At the r²SCAN+rVV10 level, BaBiO$_2$I in No. 12 shows a calculated energy band gap of 3.64 eV.
At the r²SCAN+U level, LiFe$_2$O$_3$ in No. 12 shows a formation energy of -1.74 eV atom⁻¹.
At the r²SCAN+rVV10 level, SrYb$_2$F$_6$ in No. 174 shows a net magnetic moment μ of 0.00 μB per atom.
According to DFT-HSE06, lutetium orthoaluminate (LuAlO$_3$) in No. 161 has a net magnetic moment μ of 0.00 μB per atom.
At the DFT-r2SCAN level, LiTaPd$_2$ in No. 12 (non-spin-polarized) shows a shear modulus of 48 GPa and a modulus of elasticity in tension of 126 GPa.
At the DFT-PBE level, Tb$_2$PtGe$_2$ in No. 12 shows a density of 10.27 g/cm3, an E$_{compound}$ − E$_{competing}$ phases of 18 meV per atom and a density of states at the Fermi level of 0.72 per eV per atom.
At the r²SCAN+rVV10 level, MnNiBe2P in P4/nmm shows a cell volume per atom of 10.5 Å³ per atom.
At the r²SCAN+U level, MnGeO$_4$ in No. 109 shows an E$_{compound}$ − E$_{competing}$ phases of 1 meV per atom.
Measurements on CaV2O6 (C2/m) find a formation enthalpy of -2329 kJ/mol (298 K, Kubaschewski's thermochemical tables). According to DFT-r2SCAN, calcium metavanadate (CaV$_2$O$_6$) in No. 8 (non-spin-polarized) has a formation energy of -2.76 eV atom⁻¹.
At the DFT-PBE level, GdY$_3$S$_6$ in No. 146 shows a density of 3.98 g/cm3, an E$_{compound}$ − E$_{competing}$ phases of 26 meV per atom and an E$_{coh}$ of 5.55 eV atom⁻¹.
According to DFT-r2SCAN, La4Rh3 in I-43d has a net magnetic moment μ of 0.00 μB per atom.
In the lab, TeO3 (R-3c) shows a density of 5.07 g/cm³. According to DFT-PBE, β-tellurium(VI) oxide has a density of 5.97 g/cm3, an E$_{compound}$ − E$_{competing}$ phases of 25 meV per atom and an E$_{coh}$ of 3.70 eV atom⁻¹.
At the r²SCAN+rVV10 level, HgNb$_2$S$_4$ in No. 166 shows a formation energy of -1.04 eV atom⁻¹.
According to r²SCAN+rVV10, KTaN2 in I-42d has a bulk elastic modulus of 62 GPa.
According to r²SCAN+rVV10, Ta2CS in P63/mmc has a formation energy of -0.84 eV atom⁻¹.
At the DFT-r2SCAN level, Ta$_3$Re$_2$GeSi$_2$ in No. 63 shows a formation energy of -0.28 eV atom⁻¹.